DFT results

Crystal; Space group; Case; Theory; Atomic volume [Å3/atom]; experiment
In6N2P3Sb; #6; +1% biaxial strain in the (010) plane; GGA-PBEsol; 23.1; -
TiCl2; #42; +0.5% biaxial strain in the (010) plane; r2SCAN+rVV10; 19.4; -
B19 TiPd; -; +1% uniaxial strain along [001]; GGA-PBEsol; 15.2; unstrained TiPd (Pm-3m): volume 16.08 Å³/atom (diffraction)
Al; #191; -; rSCAN; 18.4; Al (Fm-3m): volume 16.60 Å³/atom (diffraction)
RbBaP; F-43m; -; SCAN; 39.4; -
ZrS2; #186; -; HSE06+D3; 23.5; -
LaPd; #63; -; MACE-MPA-0 (machine-learned potential); 26.0; -
Cd3SbBr3; #221; -3.6% biaxial strain in the (111) plane; WC; 26.6; -
MoPt4Ni3; #139; at 6 GPa; GGA-PBEsol; 13.1; -
ZrNbO4; #166; +1% uniaxial strain along [0001]; GGA-PBEsol; 10.5; -
LuFeNO; P4/mmm; spins parallel; AM05; 11.4; -
wurtzite InP; P63mc; -; HSE; 25.6; InP (F-43m): volume 25.41 Å³/atom (diffraction)